Computed values

1. FeIr$_{3}$ (space group Pm$\bar{3}$m, #221), double counting: fixed, kelvin: 600: r2SCAN+DMFT at 600 K with a fixed double counting, paramagnetic band gap of the paramagnetic state from DMFT 0.0 eV, m*/m$_{band}$ (DMFT) 1.34, γ per formula unit (DMFT) 12.8 mJ/(mol K²), largest long-lived local moment along one axis in paramagnetic DMFT 0.68 μ_B, largest equal-time local moment ⟨m_z²⟩^(1/2) from dynamical mean-field theory (DMFT) 1.99 μ_B
2. TaFeB (space group P$\bar{6}$2m, #189), double counting: fixed, kelvin: 600: r2SCAN+DMFT at 600 K with a fixed double counting, paramagnetic band gap of the paramagnetic state from DMFT 0.0 eV
3. Ni$_{2}$Rh (space group I4/mmm, #139), double counting: fixed, kelvin: 600: r2SCAN+DMFT at 600 K with a fixed double counting, paramagnetic band gap of the paramagnetic state from DMFT 0.0 eV
4. YCu$_{3}$Cr$_{4}$O$_{12}$ (space group Im$\bar{3}$, #204), double counting: following, bands: pbesol, kelvin: 600: PBEsol+DMFT at 600 K, paramagnetic band gap of the paramagnetic state from DMFT 0.0 eV, largest long-lived local moment along one axis in paramagnetic DMFT 2.42 μ_B, largest equal-time local moment ⟨m_z²⟩^(1/2) from dynamical mean-field theory (DMFT) 2.72 μ_B
5. TbTiSi (space group P4/nmm): r2SCAN+DMFT at 600 K with a fixed double counting, paramagnetic (remark: 4f levels left out; 4f moments left out) band gap of the paramagnetic state from DMFT 0.0 eV, m*/m$_{band}$ (DMFT) 1.18, γ per formula unit (DMFT) 10.3 mJ/(mol K²), largest equal-time local moment ⟨m_z²⟩^(1/2) from dynamical mean-field theory (DMFT) 1.62 μ_B, largest long-lived local moment along one axis in paramagnetic DMFT 0.28 μ_B
6. TaNiP (space group P-62m), double counting: fixed, bands: r2scan, kelvin: 600: r2SCAN+DMFT at 600 K with a fixed double counting, paramagnetic band gap of the paramagnetic state from DMFT 0.0 eV, m*/m$_{band}$ (DMFT) 1.07
7. zircon-type LuCrO$_{4}$, double counting: following, kelvin: 600: r2SCAN+DMFT at 600 K, paramagnetic band gap of the paramagnetic state from DMFT 0.0 eV, largest equal-time local moment ⟨m_z²⟩^(1/2) from dynamical mean-field theory (DMFT) 1.77 μ_B
8. Ba3Ni7C2 (space group R-3m): PBEsol+DMFT at 600 K with a fixed double counting, paramagnetic band gap of the paramagnetic state from DMFT 0.0 eV, m*/m$_{band}$ (DMFT) 1.21, γ per formula unit (DMFT) 8.7 mJ/(mol K²), largest equal-time local moment ⟨m_z²⟩^(1/2) from dynamical mean-field theory (DMFT) 0.98 μ_B, largest long-lived local moment along one axis in paramagnetic DMFT 0.05 μ_B
9. Ti$_{4}$CoSb$_{2}$ (space group I4/mcm, #140): r2SCAN+DMFT at 600 K with a fixed double counting, paramagnetic band gap of the paramagnetic state from DMFT 0.0 eV, m*/m$_{band}$ (DMFT) 1.26, γ per formula unit (DMFT) 9.3 mJ/(mol K²), largest equal-time local moment ⟨m_z²⟩^(1/2) from dynamical mean-field theory (DMFT) 1.62 μ_B, largest long-lived local moment along one axis in paramagnetic DMFT 0.19 μ_B
10. Zr2Co2In (space group P4/mbm): PBEsol+DMFT at 600 K with a fixed double counting, paramagnetic band gap of the paramagnetic state from DMFT 0.0 eV, m*/m$_{band}$ (DMFT) 1.40, γ per formula unit (DMFT) 19.1 mJ/(mol K²), largest equal-time local moment ⟨m_z²⟩^(1/2) from dynamical mean-field theory (DMFT) 1.47 μ_B, largest long-lived local moment along one axis in paramagnetic DMFT 0.36 μ_B
11. AlTiN2 (space group P4/mmm), double counting: fixed, bands: pbesol, kelvin: 600: PBEsol+DMFT at 600 K with a fixed double counting, paramagnetic band gap of the paramagnetic state from DMFT 0.0 eV, m*/m$_{band}$ (DMFT) 1.25, γ per formula unit (DMFT) 3.1 mJ/(mol K²), largest long-lived local moment along one axis in paramagnetic DMFT 0.13 μ_B, largest equal-time local moment ⟨m_z²⟩^(1/2) from dynamical mean-field theory (DMFT) 1.45 μ_B
12. Mn3FeSi4 (space group R3): PBEsol+DMFT at 600 K with a fixed double counting, paramagnetic band gap of the paramagnetic state from DMFT 0.0 eV, m*/m$_{band}$ (DMFT) 1.83, γ per formula unit (DMFT) 39.7 mJ/(mol K²), largest equal-time local moment ⟨m_z²⟩^(1/2) from dynamical mean-field theory (DMFT) 2.00 μ_B, largest long-lived local moment along one axis in paramagnetic DMFT 0.74 μ_B
13. Fe2Co3Al (space group Cmmm): r2SCAN+DMFT at 600 K with a fixed double counting, paramagnetic band gap of the paramagnetic state from DMFT 0.0 eV, largest equal-time local moment ⟨m_z²⟩^(1/2) from dynamical mean-field theory (DMFT) 2.68 μ_B, largest long-lived local moment along one axis in paramagnetic DMFT 2.42 μ_B
14. Zr$_{3}$Cu$_{3}$C (space group Fd$\bar{3}$m, #227): PBEsol+DMFT at 600 K with a fixed double counting, paramagnetic band gap of the paramagnetic state from DMFT 0.0 eV, m*/m$_{band}$ (DMFT) 1.00, γ per formula unit (DMFT) 9.7 mJ/(mol K²), largest equal-time local moment ⟨m_z²⟩^(1/2) from dynamical mean-field theory (DMFT) 0.38 μ_B, largest long-lived local moment along one axis in paramagnetic DMFT 0.00 μ_B
15. V$_{2}$GeN (space group P6$_{3}$/mmc, #194), double counting: fixed, bands: pbesol, kelvin: 600: PBEsol+DMFT at 600 K with a fixed double counting, paramagnetic band gap of the paramagnetic state from DMFT 0.0 eV, m*/m$_{band}$ (DMFT) 1.34, γ per formula unit (DMFT) 13.3 mJ/(mol K²), largest long-lived local moment along one axis in paramagnetic DMFT 0.30 μ_B, largest equal-time local moment ⟨m_z²⟩^(1/2) from dynamical mean-field theory (DMFT) 1.85 μ_B [experimental value: V2GeN (P63/mmc): band gap = 0 eV (metallic, no gap)]
16. CaMnGe (space group P4/nmm): PBEsol+DMFT at 600 K with a fixed double counting, paramagnetic band gap of the paramagnetic state from DMFT 0.0 eV, largest equal-time local moment ⟨m_z²⟩^(1/2) from dynamical mean-field theory (DMFT) 3.67 μ_B, largest long-lived local moment along one axis in paramagnetic DMFT 3.50 μ_B